DFT results

In₄GaN₅ (space group #44), (100) facet, 3.4 Å slab; hybrid DFT (HSE06); theoretical VBM–CBM gap: 2.12 eV; vs experimental value: Ga0.2In0.8N (alloy, P63mc): band gap = 0.98 eV (film, 10 K, photoluminescence)
Cu3Au-type Pt₃Sn, point defect Ag_Sn, substituted fraction x = 1/8; hybrid DFT (HSE06); density of states N(E) averaged over approximately EF ± 0.4 eV: 0.379 states/eV per atom
Ba2CdSb2 (space group Cmc21), (100) surface, 4.9 Å film; HSEsol; electron affinity χ: 1.39 eV
Zr₃Fe (space group #63), (100) facet, 4.9 Å slab; r²SCAN+rVV10; net spin moment: 0.21 μ_B/atom
TaNbN (space group #11), (010) facet, 6.2 Å slab; DFT (r2SCAN); density of states N(E) averaged over approximately EF ± 0.2 eV: 0.707 states/eV per atom
YPd₂Sn (space group #194), point defect Sn_Y×, 32 atoms per supercell; r²SCAN+SOC; density of states N(E) averaged over approximately EF ± 0.4 eV: 0.417 states/eV per atom
FeSi-type PdAl, point defect Co_Pd, substituted fraction x = 1/16; r²SCAN-L (remark: doubtful: it includes the strain energy of another functional's geometry); substitution energy: 1.17 eV
BaZn₅ (space group #63), point defect Cd_Zn (site 2 of 3), substituted fraction x = 1/20; MS-PBEl; density of states N(E) averaged over approximately EF ± 0.4 eV: 0.388 states/eV per atom
Hf₄ZnInC₂ (space group #187), point defect Ge_In, substituted fraction x = 1/4; DFT (LDA) (remark: doubtful: it includes the strain energy of another functional's geometry); substitution energy: -0.36 eV
In3Ga5Sb8 (space group P-4m2), Zn substituting for In (site 2 of 2), 1 in 6; r²SCAN+D3(BJ) (remark: doubtful); substitution energy: 0.22 eV
BaCaMgZn (space group F-43m), neutral Ba-on-Ca antisite, 32-atom cell; DFT (PBEsol); density of states N(E) averaged over approximately EF ± 0.4 eV: 0.829 states/eV per atom
Ti₂NiAs (space group #11), (010) facet, 7.1 Å slab; DFT (PBEsol); density of states N(E) averaged over approximately EF ± 0.2 eV: 1.151 states/eV per atom
Ga₄NP₂Sb (space group #25), point defect Te_Sb, substituted fraction x = 1/4; DFT (LDA); density of states N(E) averaged over approximately EF ± 0.4 eV: 0.148 states/eV per atom
PtCu₂ (space group #164), (101̄0) facet, 9.2 Å slab; hybrid DFT (HSE06); theoretical VBM–CBM gap: 0.00 eV
V4Ni5 (space group I4/mmm); DFT (r2SCAN); formation enthalpy: -0.13 eV per atom
AgHgSBr (space group #51), point defect P_S, substituted fraction x = 1/8; DFT (r2SCAN) (remark: doubtful); substitution energy: 1.39 eV